Q: What does DFT-PBEsol give for monoclinic GaAl$_{3}$InBAs$_{6}$ (space group Cm, no. 8)?
A: The arithmetic mean of the Voigt and Reuss shear moduli is 39.28 GPa, the VRH Young's modulus is 99.80 GPa, the frequency of the highest optical mode at Γ in the computed cell is 572.4 cm⁻¹, the alloy formation enthalpy from the Cm parent compounds GaAl$_{4}$BAs$_{6}$ and GaIn$_{4}$BAs$_{6}$ is 17.01 meV atom⁻¹, the Poisson's ratio (Hill) is 0.271 and the hardness (Vickers, empirical estimate) is 5.931 GPa.

Task: estimate the PET-MAD-S 1.6 (machine-learned potential) result for Ti4RuPd (space group P4/mmm).
Answer: C$_{44}$ 83.93 GPa, Poisson's ratio (Hill) 0.296, polycrystalline P-wave velocity 5.525 km s⁻¹, polycrystalline transverse sound velocity 2.973 km s⁻¹ and θ$_{D}$ from the mean sound velocity 394.6 K

Task: estimate the DFT-r2SCAN result for rhombohedral ScLiSSe (space group R3m, no. 160).
Answer: volume per atom 21 Å³ per atom

Task: estimate the DFT-r2SCAN result for tetragonal K$_{2}$CdGeTe$_{4}$ (space group I$\bar{4}$, no. 82).
Answer: theoretical lowest direct bandgap 1.609 eV

Task: estimate the r2SCAN+rVV10 result for tetragonal Ca$_{5}$Au$_{2}$O$_{8}$ (space group I4/mmm, no. 139).
Answer: volume per atom 13 Å³ per atom

When unstrained ZnTe (F-43m) is measured, the thermal conductivity is 0.18 W/(cm K), or 18 W/(m K) (300 K, lattice part) and the thermal conductivity is 18 W/(m K) (300 K).
Task: estimate the PET-OMAD-S (machine-learned potential) result for zinc-blende ZnTe ((111) in-plane biaxial strain of +1.5%).
Answer: direction-averaged lattice contribution to the thermal conductivity at 300 K 17.80 W/(m·K), lattice thermal conductivity perpendicular to the c axis at 300 K 16.91 W/(m·K), lattice contribution to the c-axis thermal conductivity at 300 K 19.57 W/(m·K) and direction-averaged lattice contribution to the thermal conductivity at 300 K with every element isotopically pure 18.40 W/(m·K)

Q: What does DFT-PBEsol give for rhombohedral Sc$_{4}$Au$_{3}$ (space group R$\bar{3}$m, no. 166)?
A: The C$_{33}$ is 129.8 GPa, the C$_{44}$ is 27.86 GPa, the Poisson's ratio (Hill) is 0.369, the polycrystalline P-wave velocity is 3.815 km s⁻¹, the polycrystalline transverse sound velocity is 1.736 km s⁻¹ and the θ$_{D}$ from the mean sound velocity is 212.0 K.

Task: estimate the rev-vdW-DF2 result for monoclinic Zn$_{4}$Se$_{3}$Te (space group Cm, no. 8).
Answer: hole effective mass (harmonic mean over directions) 0.210 m_0

Task: estimate the PET-OMat-S (machine-learned potential) result for trigonal ScInPbCl$_{6}$ (space group P312, no. 149) (at the lattice parameters of ScInPbBr$_{6}$) (remark: without LO-TO splitting).
Answer: highest optical phonon frequency at Γ 240 cm⁻¹

Task: estimate the DFT-HSE06 result for CoCuAl2 (space group Fm-3m).
Answer: minimum optical phonon frequency ω$_{min}$ at the Γ point (imaginary modes negative) 154.7 cm⁻¹

Task: estimate the DFT-PBEsol result for rhombohedral Ta$_{4}$Mo (space group R$\bar{3}$m, no. 166).
Answer: minimum optical phonon frequency ω$_{min}$ at the Γ point (imaginary modes negative) 126.2 cm⁻¹

Q: What does TM give for trigonal In$_{2}$GaN$_{2}$As (space group P3m1, no. 156) (remark: doubtful: it includes the strain energy of another functional's geometry)?
A: The ΔH$_{f}$ is 0.1 eV per atom.